First-principles data

Calculations on InAlSiTe4 [I222] with r²SCAN+rVV10 yield a magnetic moment per atom of 0.00 μB per atom.
Calculations on Mn4WGe4 [I4/m] with DFT (r2SCAN) yield a magnetic moment per atom of 0.00 μB per atom.
Calculations on the (001) surface of CsRbSc2O4 [P4/nmm] with r²SCAN+rVV10 yield an IP of 3.02 eV.
With DFT (r2SCAN), we obtain for RuBi23O37 [P1] a largest local moment of 1.39 Bohr magnetons, a magnetisation μ0M of 0.00 T and an energy of the lowest non-ferromagnetic order relative to the ferromagnetic state of -3 meV per magnetic atom.
With DFT (r2SCAN), we obtain for a (211)-oriented Rh2Tl2O7 surface [Fd-3m] a surface energy σ of 1.40 J m⁻².
Calculations on pyrochlore Lu2Ge2O7 [Fd-3m] with r²SCAN, with faces that a learned potential relaxed and DFT didn't yield an E_form of a 5 nm particle from MLFF-relaxed slabs not re-relaxed in DFT of -2.658 eV/atom.
With r²SCAN+rVV10, we obtain for Ba2KPCl2 [P6_3mc] a compression modulus of 26 GPa.
Calculations on NdSbO4 [C2/c] with DFT (r2SCAN) yield a ρ_calc of 6.82 g/cm3 and a formation energy with respect to competing phases of 39 meV per atom.
With a hybrid's calculation of manganese's light (HSE06 ΔSCF on r²SCAN+U's structure, scaled to measurement), we obtain for Lu2Mg2Ga2HfGeO12 [Ibca] (ion: Mn2+) a Mn²⁺ emission energy of 2.07 eV.
With DFT (r2SCAN), we obtain for ZrSn2 [Fddd] a shear modulus G of 61 GPa and an E of 150 GPa.
Calculations on Hf3Pd2Te [I4/mmm] with DFT (r2SCAN) yield a cell volume per atom of 23.4 Å^3/atom.
With DFT (r2SCAN), we obtain for Pd3ErSi2 [Imma] a cell volume per atom of 16.4 Å^3/atom.
With DFT (r2SCAN), we obtain for Sc2CdO4 [Cmcm] a magnetic moment per atom of 0.00 μB per atom.
With DFT (r2SCAN), we obtain for V4HfLu3O12 [Pm] a cell volume per atom of 10.8 Å^3/atom.
Calculations on TaErHoB6 [P-6m2] with r²SCAN+rVV10 yield a shear modulus G of 200 GPa and an E of 460 GPa.
With hybrid DFT (HSE06), we obtain for NbCu2Au15In2 [C2/m] a computed VBM–CBM gap of 0.00 eV.
Calculations on Al4MgCaSr4N8 [C2] with DFT (r2SCAN) yield a ρ_calc of 4.15 g/cm3, a formation energy with respect to competing phases of 47 meV per atom and an atomisation energy per atom of 4.74 eV/atom.
With r²SCAN+rVV10, we obtain for ZnCdRb2H2Te2 [P2_1/m] a shear modulus G of 8 GPa and an E of 19 GPa.
With DFT (r2SCAN), we obtain for Mg4BaSi2 [P4_2/mnm] a magnetic moment per atom of 0.00 μB per atom.
As measured, MoMgSr2O6 (P-1) has a volume of 12.27 Å³/atom (diffraction). With DFT (r2SCAN), we obtain for cubic double perovskite MoMgSr2O6 a cell volume per atom of 12.3 Å^3/atom.
Calculations on a (102)-oriented BaLiTeF surface [P4/nmm] (against: InP) with band alignment (HSE06, as a correction to r²SCAN+rVV10) yield a conduction-band discontinuity with respect to InP (HSE06 hybrid functional, lowest-energy surface) of 2.77 eV, a HSE06 valence band offset (hole barrier) from InP at the most stable surface of -0.81 eV and a HSE06 min(CBO, VBO) vs. InP of -0.81 eV.
Calculations on NiSnB2O6 [R-3] with DFT (r2SCAN) yield a compression modulus of 178 GPa.
With DFT (r2SCAN), we obtain for SnIrMg [Fddd] a ΔEf of -0.36 eV/atom.
Calculations on the (0001) surface of Ba3MnTa2O9 [P-3m1] (slab: large) with the study of adsorption in HSE06+D4 (starting from r²SCAN's structures) yield an E_ads of CO (HSE06+D4) of -0.60 eV.
Calculations on the (102) surface of NaNO3 [Pnma] with r²SCAN+rVV10 yield an IP of 6.51 eV.
Calculations on a (010)-oriented CuLiCs2Te2 surface [Pccm] with HSE06, as a correction to r²SCAN+rVV10 yield an IP_HSE06 of 1.99 eV and an E_vac − E_CBM (HSE06, most stable face) of -0.01 eV.
With DFT (r2SCAN), we obtain for sulvanite-type VCu3Te4 a compression modulus of 34 GPa.
With DFT (r2SCAN), we obtain for Al5Ni29P5 [Pmmm] (remark: the magnetic order is undecided) a magnetic moment per atom of 0.04 μB per atom.
With DFT (r2SCAN), we obtain for the (10-14) surface of Sc2GeS [R-3m] an E_vac − EF of 4.01 eV.
With r²SCAN+rVV10, we obtain for Ta2Sc7RbB16O2 [P2/m] a magnetic moment per atom of 0.00 μB per atom.
With DFT (r2SCAN), we obtain for NiAl3 [C2/m] a compression modulus of 118 GPa.
With r²SCAN+rVV10, we obtain for HfMg2O4 [R-3m] a ρ_calc of 6.27 g/cm3, a formation energy with respect to competing phases of 169 meV per atom and an atomisation energy per atom of 6.34 eV/atom.